DFT results

Compound; Space group; Case; Functional; Remark; Result; measured
orthorhombic Cr1 Ni1; Pmma; -; PBEsol; -; softest optical mode frequency at q = 0 (negative if unstable) 132.3 cm^-1; -
orthorhombic Rh1 V1; Cmmm; -; r2SCAN; -; softest optical mode frequency at q = 0 (negative if unstable) 142.4 cm^-1; -
tetragonal Ag1 K2 O2 Rb1; I4/mmm; -; r2SCAN; -; average volume per atom 23 Å³ per atom; -
orthorhombic Mo1 Nb3 Ti2; Amm2; -; PBEsol; -; average volume per atom 17 Å³ per atom; -
orthorhombic Cu1 In3 La4; Pmm2; +1% uniaxial strain along [010], other dimensions held; r2SCAN; -; softest optical mode frequency at q = 0 (negative if unstable) 24.67 cm^-1; -
triclinic Ge1 I4 Si3 Te4; P1; -; PET-MAD-S 1.6+D3(BJ) (machine-learned potential); -; "Voigt–Reuss–Hill shear modulus 10.11 GPa; E_Hill 25.01 GPa; largest normal-mode wavenumber at the simulation cell's Brillouin-zone center 474.2 cm^-1; enthalpy of mixing ΔH_mix from the C2/m end members SiTeI and GeTeI 0.541 meV/atom; Hill-averaged Poisson ratio 0.237"; -
Sc6BiSb2S3; C2/m; -; PET-MAD-S 1.6 (machine-learned potential); -; incompressibility 77 GPa; -
Ge2STe; Cm; -; r2SCAN; doubtful: it relaxed to a cell whose proportions differ from the given one's by over 8%; average volume per atom 25 Å³ per atom; -
cubic La3 O1 Zn1; Pm-3m; on the lattice of MgLa3O; HSE06; without LO-TO splitting; maximum zone-center phonon frequency (no LO-TO splitting) 322 cm^-1; -
orthorhombic La1 Rh1 Ru1; Imma; -; OFR2; -; calculated VBM–CBM gap 0.0 eV; -
monoclinic Bi1 Sb1 Te5; Cm; -; HSE06+D3(BJ); -; calculated VBM–CBM gap 0.7 eV; -
AgInS2; P3m1; -; PBEsol; -; average volume per atom 24 Å³ per atom; AgInS2 (R-3m): volume = 19.76 Å³/atom (diffraction)
orthorhombic As1 B4 P1 Sb2; Pmm2; at 6 GPa; B1WC; -; calculated VBM–CBM gap 1.0 eV; -
CaRuCoAs2; I-4m2; -; r2SCAN; -; heat of formation -0.6 eV per atom; -
rhombohedral Fe2 La1 Si1; R-3m; -; MACE-MPA-0 (machine-learned potential); -; "Voigt–Reuss–Hill shear modulus 36.41 GPa; E_Hill 95.42 GPa; stiffness matrix element C11 219.4 GPa; stiffness matrix element C12 94.42 GPa; stiffness matrix element C13 30.22 GPa; stiffness matrix element C33 96.62 GPa"; -
hexagonal In1 Mn1; P6/mmm; -; LDA; -; magnetic moment 0.0 μB per atom; -